Calculated properties

crystal  space group  case  lab value  method  remark  result
orthorhombic SnGe2SeTe2  Immm, orthorhombic  -  -  TM  doubtful: the gap is so narrow that the bands may be crossed or inverted  calculated lowest direct bandgap 0.131 eV
Hf3TiSe8  R-3m  on the lattice of Hf3ZrSe8  -  HSE06+D3(BJ)  -  calculated lowest direct bandgap 0.937 eV; median photon energy hν for optical transitions 3.720 eV
trigonal Sb2CuCS2  P3m1, trigonal  -  -  SevenNet-0 (machine-learned potential)  doubtful: it relaxed to a cell whose proportions differ from the given one's by over 8%; without LO-TO splitting  highest phonon wavenumber at q = 0 (without LO–TO splitting) 464 cm^-1
trigonal AgInSe2  P3m1, trigonal  -  AgInSe2 (I-42d): highest zone-centre phonon 219 cm⁻¹ (single crystal, polarised far-infrared reflectivity at room temperature)  DFT-r2SCAN  without LO-TO splitting  highest phonon wavenumber at q = 0 (without LO–TO splitting) 224 cm^-1
YCoAl2  Cmcm  -  -  DFT-r2SCAN  -  volume per atom 17.6 A^3/atom
LiBr  Pm-3m  -  -  DFT-r2SCAN  doubtful: it includes the strain energy of another functional's geometry  E − EWZ 295.1 meV atom⁻¹
trigonal RbNiO6I  P312, trigonal  at 4.5 GPa  -  DFT-HSE06  -  volume per atom 14.2 A^3/atom
Ag4CuBr5  R3m  -  -  DFT-r2SCAN  -  volume per atom 28.4 A^3/atom
LuScNb2Si2  P4mm  -  -  DFT-r2SCAN  -  cell length a 3.935 Å; c 7.434 Å; D_calc 6.663 g/cm^3; ⟨dNN⟩ 2.776 Å
orthorhombic Mg2ZrTaN4  Imma, orthorhombic  Imma order with 62% unlike pairs  -  PET-OMat-S (machine-learned potential)  -  formation enthalpy -1.26 eV per atom
hexagonal YAgO2  P6_3/mmc, hexagonal  -  -  GW (G0W0@PBE)  -  calculated band-gap energy 4.14 eV
tetragonal Gd3S2F4  I4/mmm, tetragonal  -  -  HSEsol  -  net spin moment 2.34 μB per atom
SrPd4O8  R-3m  -  -  DFT (LDA)  doubtful: it includes the strain energy of another functional's geometry  formation enthalpy -1.06 eV per atom
KAgO2  Pmmm  -  -  TASK  -  direction-averaged hole mass mh (harmonic mean) 1.833 m0
rhombohedral Mg2Hg3Zn2Se7  R3m, rhombohedral  -  -  BLYP  -  calculated lowest direct bandgap 0.159 eV
Ti10TaNb  C2/m  -  -  DFT-r2SCAN  -  shortest Ta–X distance (X in the first shell) 2.891 Å; longest Ta–X distance (X = first-shell neighbor) 2.940 Å
monoclinic C12H8AuN5O3  C2, monoclinic  -  -  HSE06+D3(BJ)  -  calculated band-gap energy 2.47 eV
B1 YN  -  +1% uniaxial strain along [001]  unstrained YN (Fm-3m): band gap 1.5 eV  DFT-HSE06  -  calculated band-gap energy 1.07 eV
orthorhombic Ge5Si4C  Imm2, orthorhombic  -  -  MACE-MPA-0 (machine-learned potential)  -  volume per atom 19.5 A^3/atom
tetragonal CrAlF6  P4/mmm, tetragonal  P4/mmm order with 67% unlike pairs  -  DFT-r2SCAN  -  net spin moment 0.38 μB per atom
SrGeS3  Pm-3m  -  -  DFT-r2SCAN  -  D_calc 3.894 g/cm^3; ⟨dNN⟩ 2.589 Å; cell length a 4.782 Å; average distance from the Ge site to its 6 nearest neighbors 2.391 Å
tetragonal Rb4TaNb3N8  P-4, tetragonal  -  -  SevenNet-l3i5 (machine-learned potential)  without LO-TO splitting  highest phonon wavenumber at q = 0 (without LO–TO splitting) 1004 cm^-1
rhombohedral Ti6CSb  R-3, rhombohedral  -  -  DFT-r2SCAN  -  volume per atom 16.2 A^3/atom
monoclinic Ce2Ru2Al2C  C2/m, monoclinic  -  -  HSEsol  -  calculated band-gap energy 0.00 eV